crystal	space group	case	method	remark	result	experiment
K4Sr3CdBi4	I-42m	-	r2SCAN	-	conduction-band effective mass 0.16 m_0	-
BaSi2 (barium disilicide)	P4332	substitutional thallium impurity at the silicon site, substituted fraction x = 1/32	HSE06	doubtful: it includes the strain energy of another functional's geometry	substitutional energy 0.94 eV	-
Pt3S4Te2 (010)	C2/m	film 11.3 angstroms in thickness	PBEsol	-	mean nearest-neighbour distance 2.387 angstrom; film thickness measured between the outermost atomic centers 9.012 angstrom; closest atom–atom distance 2.279 angstrom	-
CaCuAl	Pnma	(100) surface, 3.5 Å film	GAM	doubtful: it includes the strain energy of another functional's geometry	surface energy σ 1.13 J/m^2	-
W2Al	P-3m1	(11-20) surface, 13.3 Å film	EAM (force field)	-	surface energy σ 1.74 J/m^2	-
Cu3SbTe4	Pmn21	(110) surface, 11.1 Å film	r2SCAN	-	surface energy σ 0.28 J/m^2	-
Ni3Ga2Al	P-3m1	(11-20) surface, 8.1 Å film	LDA	doubtful: it includes the strain energy of another functional's geometry	surface energy σ 1.64 J/m^2	-
Bi2In3SbTe9	Cm	two-dimensional structure, 1 ML	HSE06+D3	-	mean nearest-neighbour distance 2.930 angstrom; thickness d from the bottommost to the topmost atom 7.212 angstrom; a-axis lattice constant 7.362 angstrom; b 12.85 angstrom	-
ordered ScSe0.8S0.2 (100)	I4/m	film 8.5 angstroms in thickness	r2SCAN+SOC	-	surface energy σ 0.80 J/m^2	-
B1 lead selenide	-	substitutional titanium impurity at the lead site, substituted fraction x = 1/16	r2SCAN	doubtful: the moment doesn't fit the electron count, so bands are partly filled on this k-mesh	total magnetic moment per cell 1.623 μB; maximum spin magnetic moment on a single atom 1.366 μB	-
Fe2HfF8	I-42m	-	r2SCAN	-	formation energy -3.13 eV/atom	-
ordered Ta0.8Nb0.2Ir	P4/mmm	-	OFR2	-	DOS near EF (about ±0.2 eV) 0.779 states/eV per atom	-
Ba2ZnGa4Ge3	P-4m2	neutral germanium-on-gallium antisite (site 3 of 3), 30-site supercell	r2SCAN	-	DOS near EF (about ±0.4 eV) 0.273 states/eV per atom	-
Ga5AsNSb3	Cm	-	r2SCAN	-	DOS near EF (about ±0.4 eV) 0.081 states/eV per atom	-
Co2Hf3Ge4 (010)	C2/m	film 6.0 angstroms in thickness	PBEsol	-	surface energy σ 1.85 J/m^2	-
Mn3Si (trimanganese silicide)	Pmmn	(001) surface, film 4.2 angstroms in thickness	HSE06	-	computed E_gap 0.00 eV	bulk Mn3Si (Fm-3m): band gap = 0 eV (a metal, no gap)
RbGa2F7	Cmmm	-	r2SCAN	-	conduction-band effective mass 0.47 m_0	-
LiMgLa2Au4Zn4	C2/m	-	SevenNet-l3i5 (machine-learned potential)	-	bulk modulus 62 GPa	-
CaAg2Ga2	P4/nmm	-	PBEsol	-	DOS near EF (about ±0.4 eV) 0.441 states/eV per atom	-
Hf4PtGa3	Pmm2	neutral gallium-on-platinum antisite, relative to the pure elements, supercell of 32 atoms	r2SCAN	-	defect formation energy 1.21 eV	-
Ba2CdSb2	Cmc21	-	PBEsol	-	formation energy -0.89 eV/atom	-
BaSr2LaRuZnO8	Amm2	-	SevenNet-0 (machine-learned potential)	-	maximum zone-centre phonon frequency ω_max of the modelled cell 674.6 1/cm	-
Cu2BiInSe4	I-42m	substitutional cadmium impurity at the bismuth site, substituted fraction x = 1/4	r2SCAN	-	a-axis lattice constant 5.959 angstrom; cell length c 11.59 angstrom; average nearest-neighbor distance at the 4-coordinate dopant site 2.662 angstrom; relative change in mean atomic volume -1.809 %	-
ordered Ba0.8Sr0.2Te	R-3m	neutral fluorine at an interstitial site, relative to the pure elements, supercell of 30 atoms	HSE06	doubtful: it includes the strain energy of another functional's geometry	defect formation energy -2.39 eV	-